formula  space group  system  theory  remark  result  observed
CaBe3Co  Cmcm, no. 63  -  DFT-PBE  -  net magnetic moment 0.0 μB per atom  -
CO2 (carbon dioxide)  C2, no. 5  -4.5% (001) biaxial strain  PET-MAD-S 1.6+D3(BJ) (machine-learned potential)  -  volume 8 Å³ per atom  unstrained CO2 (Pa-3): volume = 14.82 Å³/atom (150 K, diffraction)
wurtzite aluminum monophosphide  -  +2% biaxial (0001) strain at constant perpendicular cell length  GFN1-xTB (tight binding)  -  energy relative to the unstrained cell 8.581 meV/atom; mean in-plane stress, positive in tension 3.042 GPa  -
Fe  I-43m  -  DFT (LDA)  -  calculated band gap 0.0 eV  Fe (phase not stated): band gap = 0 eV (a metal, no gap)
Al2Ga2P2AsSb  Cm, no. 8  -1% (100) biaxial strain  DFT-PBEsol  doubtful  mean electron effective mass 0.24 electron masses  -
Zn2AgBiO4  Pmc2_1, no. 26  -  MACE-MPA-0 (machine-learned potential)  -  lowest optical phonon at the zone centre (negative if imaginary) 18.32 cm⁻¹  -
BaSrHfTiO6  F-43m, no. 216  -  DFT-r2SCAN  -  volume 13 Å³ per atom  -
Mg2ZnO3  P-3m1  +2% biaxial strain in the (0001) plane  DFT-PBEsol  without LO-TO splitting  highest zone-center phonon frequency 617 cm⁻¹  -
Al2AsSb  R3m  -  PET-OMAD-S (machine-learned potential)  -  volume 26 Å³ per atom  -
VCoSi  F-43m, no. 216  -  AM05  -  hole mass (harmonic mean over directions) 0.706 m_e  -
PtPd2Ni  Pmm2, no. 25  -  EAM (force field)  -  lowest optical phonon at the zone centre (negative if imaginary) 82.14 cm⁻¹  -
HfZr2NbSi4  Pmm2, no. 25  -  PET-OMat-S (machine-learned potential)  without LO-TO splitting  highest zone-center phonon frequency 373 cm⁻¹  -
Mg5Zn2O7  C2/m, no. 12  uniaxial strain ∥ [010]: +4.5%  AM05  -  calculated smallest direct gap 3.497 eV  -
MgNi2Zn  Fm-3m, no. 225  -  DFT-PBEsol  -  density 6.960 g/cm³; mean distance to the nearest neighbour 2.522 Å; lattice constant a 5.825 Å; mean distance from the Zn site to its 8 nearest neighbours 2.522 Å  -
Pb2TiSnO6  P4/mmm, no. 123  at a pressure of 15 GPa  DFT (LDA)  -  calculated smallest direct gap 1.713 eV  -
ScLuBiAlO6  R3, no. 146  -  DFT-PBE  -  bulk modulus 147 GPa  -
ScSbSeTe2  -  sheet, -0.5% uniaxial strain along a shortest lattice vector  DFT (LDA)  doubtful  ionization potential 6.0 eV  -
half-Heusler MnPtSn  F-43m  -  DFT-PBE  -  net magnetic moment 1.2 μB per atom  saturation moment per atom = 1.14 μB (C1b)
tetragonal silver metaniobate  -  +2% biaxial (001) strain at constant perpendicular cell length  DFT-PBEsol  -  calculated band gap 1.0 eV  unstrained AgNbO3 (phase not stated): band gap = 2.8 eV (approximate)
GaSe (gallium monoselenide)  -  2D sheet, strained +1.6% along both in-plane axes  PBE+D4  -  energy relative to the unstrained cell 3.930 meV/atom; mean in-plane stress, positive in tension 1.365 N/m  -
Fe2CoNi  P4/mmm, no. 123  +1% biaxial (001) strain at constant perpendicular cell length  DFT (LDA)  -  density of states within about 0.2 eV of the Fermi level 1.574 states/eV per atom; mean Fermi velocity 2.135 10⁵ m/s; spin polarisation near the Fermi level 39.00 %; largest spin moment on one atom 1.805 μB; energy relative to the unstrained cell 3.316 meV/atom  -
Sn4S3Se5  Cm, no. 8  -4.5% (010) biaxial strain  rev-vdW-DF2  -  energy relative to the unstrained cell 25.59 meV/atom; mean in-plane stress, positive in tension -3.786 GPa  -
Pb3Sn  P-4m2, no. 115  -  PET-MAD-S 1.6 (machine-learned potential)  -  volume 40 Å³ per atom  -
Rb2CaH4  I4/mmm  -1% biaxial strain in the (110) plane  DFT-r2SCAN  -  mean electron effective mass 0.78 electron masses  -